Computed values

DFT (r2SCAN) predicts that Sr₃Ga₂As₄ (space group C2/c) has a density of 4.79 g/cm³, an energy above the lowest-energy combination of other phases of -6 meV atom⁻¹ and a cohesive energy (E_coh) of 3.56 eV per atom. In the lab, Sr3Ga2As4 (C2/c) shows a density of 4.847 g/cm³ (single crystal, 200 K, calculated from X-ray cell).

DFT (r2SCAN) gives RbIrSi (space group P4/nmm) a density of 5.30 g/cm³, a cohesive energy (E_coh) of 4.66 eV per atom and a density of states at the Fermi energy of 0.236 per eV per atom.

scattering in proportion to the density of states in r²SCAN with spin-orbit coupling gives GeSi (space group P63mc) (temperature: 300, doping: 20) an n-type Seebeck coefficient S (n = 10²⁰ cm⁻³, T = 300 K, scattering rate ∝ DOS) of -147 μV/K and a p-type Seebeck coefficient S (10²⁰ cm⁻³, 300 K, DOS-proportional scattering) of 46 μV/K.

DFT (r2SCAN) gives beta-pyrochlore CsW₂O₆ a density of 7.18 g/cm³, an energy above the lowest-energy combination of other phases of 28 meV atom⁻¹, a cohesive energy (E_coh) of 6.09 eV per atom and a density of states at the Fermi energy of 0.49 per eV per atom.

PBEsol, from the optical spectrum gives InWO3 (space group Pm-3m) (wavelength: 633, thickness: 200) an intraband plasma frequency of 5.16 eV.

DFT (r2SCAN) predicts that OsGe₂ (space group C2/m) has a net magnetization of 0.00 μB per atom.

DFT (r2SCAN) gives Sr₂AcN₂Cl (space group P-3m1) a density of 5.74 g/cm³, an energy above the lowest-energy combination of other phases of 2 meV atom⁻¹ and a cohesive energy (E_coh) of 4.55 eV per atom.

DFT (r2SCAN) predicts that CaCu₂H₅ (space group Cmmm) has a cell volume per atom of 8.4 Å3/atom.

DFT (r2SCAN) predicts that Ba₂Pb(PO₄)₂ (space group R-3m) has a net magnetization of 0.00 μB per atom.

r²SCAN+rVV10 gives H₂O (space group I4₁/amd) a ΔE_f of -1.06 eV per atom. When H2O (ice, P63/mmc) is measured, the formation enthalpy is -292.72 kJ/mol (298 K).

HSE06+D3 gives Lu₂O₂S (space group P-3m1) a net magnetization of 0.00 μB per atom.

DFT (r2SCAN) gives ordered Na₂.₅Li₀.₅AlF₆ (space group R3) a ΔE_f of -3.40 eV per atom.

DFT (r2SCAN) predicts that Li₂SO₄ (space group P6₃/m) has an ε_∞ of 2.14.

r²SCAN+rVV10 predicts that ScOI (space group Pmmn) has a cell volume per atom of 22.9 Å3/atom.

DFT (r2SCAN) predicts that Pd2InSn (space group Fm-3m) has a density of 10.37 g/cm³, a cohesive energy (E_coh) of 3.91 eV per atom and a density of states at the Fermi energy of 0.293 per eV per atom.

DFT (r2SCAN) predicts that Zr6OsIn2 (space group P-62m) (remark: the magnetic order is undecided) has a net magnetization of 0.07 μB per atom.

r²SCAN, of the electrons alone, at long wavelengths predicts that Ba4Hf3TiO12 (space group Im-3m) has an index of refraction (n) of 2.165 and a birefringence δ of 0.000.

r²SCAN+rVV10 gives Ga₂S₃ (space group R3m) a density of 3.91 g/cm³, an energy above the lowest-energy combination of other phases of 58 meV atom⁻¹ and a cohesive energy (E_coh) of 3.82 eV per atom. Measurements on Ga2S3 (Cc) find a density of 3.7 g/cm³ and a cohesive energy of 3.92 eV per atom (heats of formation).

DFT (r2SCAN) gives YCd₄O(BO₃)₃ (space group Cm) a cell volume per atom of 11.9 Å3/atom. In the lab, it shows a volume of 11.94 Å³/atom (293 K, diffraction).

DFT (r2SCAN) gives SrLaNi₄P₄ (space group Cmmm) a ΔE_f of -0.96 eV per atom.

hybrid DFT (HSE06) predicts that Ca₅Sb₃H (space group Pnma) has a cell volume per atom of 27.6 Å3/atom.

r²SCAN+rVV10 predicts that CsAsH2 (space group P4/mbm) has a cell volume per atom of 22.9 Å3/atom.

an independent-particle absorption spectrum (r²SCAN, shifted to HSE06's gap) gives wolframite-type MgWO₄ a 589 nm birefringence of 0.110, a refractive index n (λ = 589 nm) of 2.15 and a theoretical blueshift of the optical absorption onset from the electronic band gap of 0.07 eV. In experiments on it, the refractive index is 2.016 (at 1064 nm, middle principal value, prisms).

hybrid DFT (HSE06) gives NaVN₂ (space group I-42d) a theoretical direct gap E_g^dir of 2.55 eV.

hybrid DFT (HSE06) gives AlSiCN (space group P3m1) a theoretical energy band gap of 4.41 eV.

DFT (r2SCAN) predicts that TbPo (space group P-6m2) has a cell volume per atom of 31.9 Å3/atom. Measurements on TbPo (Fm-3m) find a volume of 30.58 Å³/atom (diffraction).

PBEsol with the coupling to phonons gives LaRuBN (space group P4/nmm) an electronic heat capacity coefficient γ_el of 7.61 mJ/(mol K²).

DFT (r2SCAN) gives (NH₄)₃Ga₂(PO₄)₃ (space group C2/c) a density of 2.74 g/cm³, an energy above the lowest-energy combination of other phases of -18 meV atom⁻¹ and a cohesive energy (E_coh) of 4.35 eV per atom. As measured, (NH4)3Ga2(PO4)3 (monoclinic) has a density of 2.73 g/cm³ (calculated from X-ray cell).

DFT-PBEsol gives La₂CF (space group R-3m) a cell volume per atom of 18.9 Å3/atom.

DFT (r2SCAN) gives ThNi₂B₆ (space group Immm) a shear modulus G of 142 GPa and a Young's modulus E of 355 GPa.

DFT (r2SCAN) gives ScPd₂Ge₂ (space group I4/mmm) a density of 7.77 g/cm³, an energy above the lowest-energy combination of other phases of 88 meV atom⁻¹, a cohesive energy (E_coh) of 4.66 eV per atom and a density of states at the Fermi energy of 0.58 per eV per atom.

r²SCAN, of the electrons alone, at long wavelengths gives Tl₂CdSiSe₄ (space group I-42m) a birefringence δ of 0.092 and an index of refraction (n) of 2.822.